DFT results

Ru2Pd8Ga [C2/m] by PET-OMat-S (machine-learned potential) → E<sub>f</sub> -0.08 eV/atom
Hg4CdSe2Te3 [R3m] by MACE-MPA-0 (machine-learned potential) → E<sub>f</sub> -0.27 eV/atom
K2Sb2Fe2O7 [P-3m1] by PBE+U → magnetic moment per atom 0.00 Bohr magnetons per atom
SrPdF<sub>5</sub> [Immm], at the lattice parameters of CaPdF<sub>5</sub> by DFT (PBEsol) → average DOS within approximately ±0.2 eV of the Fermi level 0.103 states/eV per atom
antifluorite Li2Se [Fm-3m] by DFT-LDA → volume per atom 17.0 A^3/atom; vs observed: volume = 18.05 Å³/atom (diffraction)
FeGe2 [I4/mcm] by r2SCAN meta-GGA → lattice constant a 5.926 angstrom, lattice parameter c 4.909 angstrom, ρ 7.748 g cm⁻³, average nearest-neighbor distance 2.522 angstrom, minimum nearest-neighbour distance for Fe 2.455 angstrom; vs observed: a = 5.899, c = 4.941 Å (diffraction), density = 7.7 g/cm³ (tetragonal)
BaSrAgSb [F-43m] by HSE06 hybrid DFT → E<sub>f</sub> -0.79 eV/atom
VRhTe [F-43m] by HSE06 hybrid DFT → magnetic moment per atom 0.67 Bohr magnetons per atom
ZrTaGeSn [P3m1] by PET-MAD-S 1.6 (machine-learned potential) (remark: without LO-TO splitting) → ω<sub>max</sub>(Γ) 280 cm-1
Ag<sub>5</sub>Cu<sub>3</sub> [I4mm], [100] axis strained uniaxially by -2% by HSE06 hybrid DFT → computed E<sub>g</sub> 0.00 eV
Ca<sub>2</sub>ScFe<sub>3</sub>O<sub>8</sub> [Cm] by HSE06 hybrid DFT → average distance from the Fe site to its 6 nearest neighbors 2.062 angstrom
Ti4Al3 [P6/mmm], +1% uniaxial strain along [11-20] by HSE06 hybrid DFT → average DOS within approximately ±0.2 eV of the Fermi level 0.395 states/eV per atom, strain-induced change in total energy 1.294 meV/atom, σ<sub>uniaxial</sub> (tensile > 0) 2.506 GPa